- Al1 W1 (P4/mmm), same cell size and shape as TiAl: r2SCAN computed energy band gap 0.00 eV
- Bi2 La2 Lu2 P1 Sb1 (P2/m): PET-OMAD-S (machine-learned potential) ΔEf -0.93 eV per atom
- Cd5S4Se (Cm): r2SCAN hole effective mass (harmonic mean over directions) 0.353 m0
- α-Zn₂V₂O₇: r2SCAN+rVV10 computed lowest direct band-gap energy E_dir 2.848 eV
- In1 K1 P2 S6 (Imm2): PBEsol B0 15 GPa
- Ag1 H6 Rb2 Rh1 (P-3m1), biaxial ε∥ = -1.5%, (0001) plane: HSE12s computed lowest direct band-gap energy E_dir 3.456 eV
- Mg1 O6 V2 (C2/m): MACE-MPA-0 (machine-learned potential) (remark: doubtful: a label or description may not fit the structure that was computed) volume per atom 14.3 Å3/atom [experiment: volume 11.28 Å³/atom (diffraction)]
- TaIrGe (F-43m): PET-OMAD-S (machine-learned potential) ΔEf -0.57 eV per atom
- C1 Ti1 W1 (Cm): PBEsol volume per atom 12.3 Å3/atom
- Au1 N1 Ti3 (Pm-3m), biaxial ε∥ = +1%, (001) plane: LDA computed energy band gap 0.00 eV
- In1 N2 Si1 Ti4 (P-6m2): r2SCAN mass per unit volume 5.656 g/cc, nearest-neighbor distance averaged over all atoms 2.267 angstrom, unit cell dimension a 3.031 angstrom, c 13.38 angstrom, In-site bond length averaged over the 12 nearest neighbours 3.002 angstrom
- Ca3 F2 Sn1 (Cmcm): PBEsol (remark: doubtful) ε(0) 24.5
- Au1 Cu1 Sb1 (F-43m): HSE06 density of states N(E) averaged over approximately EF ± 0.2 eV 0.296 states/eV per atom, mean Fermi speed 11.12 10⁵ m/s
- B1 Er1 Pt1 Rh2 (P4/mmm): PET-OMat-S (machine-learned potential) B0 188 GPa
- F6 Li1 Sb1 (Fm-3m): PBEsol ΔEf -2.52 eV per atom
- Ga1 N2 Sn1 Ti4 (P-6m2): MACE-MPA-0 (machine-learned potential) volume per atom 13.7 Å3/atom
- Bi1 Ir1 O6 Pb2 (R-3): HSE06 volume per atom 14.4 Å3/atom
- ordered Ba₀.₅Sr₀.₅Ga₂ (P6/mmm): PBEsol ΔEf -0.51 eV per atom
- Cu1 In2 (Fm-3m): r2SCAN ΔEf -0.07 eV per atom
- ZrGaZn2 (I4/mmm): r2SCAN density of states N(E) averaged over approximately EF ± 0.2 eV 0.526 states/eV per atom, mean Fermi speed 5.807 10⁵ m/s
- BaCa2PSb (P4mm): PBEsol electron effective mass 0.47 m0
- Cu1 Hf1 (P4/nmm): HSE06 B0 126 GPa
- Ag1 As1 O2 (P2₁/m): r2SCAN (remark: doubtful: it relaxed to a cell whose proportions differ from the given one's by over 8%) ω_max(Γ) of the simulation cell 807.4 cm⁻¹
- Hf1 O4 Si1 (P4/nbm): r2SCAN ε(0) 15.2 [experiment: Hf1 O4 Si1 (I41/amd): static permittivity 9.71 (powder, LCR meter at 1 MHz)]